We ran PET-OMat-S (machine-learned potential) on Ga3AlN4 (space group Cm) (-1% biaxial strain in the (001) plane) and found that its energy difference ΔE with respect to the unstrained lattice is 2.552 meV atom⁻¹ and its average in-plane normal stress (+ tensile, − compressive) is -3.627 GPa.
We ran EAM (force field) on Mg (magnesium) (space group C2/m) and found that its volume per atom is 22.7 Å³ per atom. When Mg (P63/mmc) is measured, the volume is 23.24 Å³/atom (diffraction).
We ran GGA-PBE on AuCr₂MnO₄ (space group C2/m) and found that its mean distance d_avg of the 2 nearest atoms from the Mn site is 1.971 Å.
When TiNiGe2 (space group Pmn21) (-2.25% biaxial strain in the (001) plane, other dimensions held) is calculated with SCAN, the DOS near E_F (about ±0.2 eV) is 0.356 states/eV per atom.
We ran PET-OMAD-S (machine-learned potential) on ZrTa₂TiSi₄ (space group Pmm2) (remark: doubtful: it relaxed to a cell whose proportions differ from the given one's by over 8%) and found that its volume per atom is 15.9 Å³ per atom.
When FeNiSi₂O₆ (space group R3̄) is calculated with GGA-PBE, the mass density is 4.073 g/cm^3, the nearest-neighbor distance averaged over all atoms is 1.704 Å, the cell parameter a is 5.045 Å, the length of lattice vector c is 14.80 Å and the mean distance d_avg of the 3 nearest atoms from the Si site is 1.600 Å.
We ran r²SCAN on LaY₄N₅ (space group R3̄m) ((0001) biaxial strain, ε = +1%) and found that its energy difference ΔE with respect to the unstrained lattice is 3.264 meV atom⁻¹ and its average in-plane normal stress (+ tensile, − compressive) is 3.346 GPa.
We ran PET-OMat-S (machine-learned potential) on HfZr₇N₈ (space group I4/mmm) (+2% strain applied along the [100] axis) and found that its volume per atom is 12.2 Å³ per atom.
When CaGa₂ (space group R3̄m) is calculated with PBE+D3(BJ), the density of states at the Fermi energy is 0.589 states/eV per atom.
We ran GFN1-xTB (tight binding) on h-boron nitride (remark: doubtful) and found that its orientationally averaged effective hole mass (harmonic average) is 1.251 m_e.
We ran GGA-PBEsol on a freestanding sheet of SiS₂ (silicon disulfide) and found that its orientationally averaged effective hole mass (harmonic average) is 0.597 m_e and its mean 2D Young's modulus is 14.11 N/m.
When WSSe (space group Cm) ((100) biaxial strain, ε = +0.8%) is calculated with GFN1-xTB (tight binding) (remark: doubtful), the electron effective mass m* is 0.71 m_e.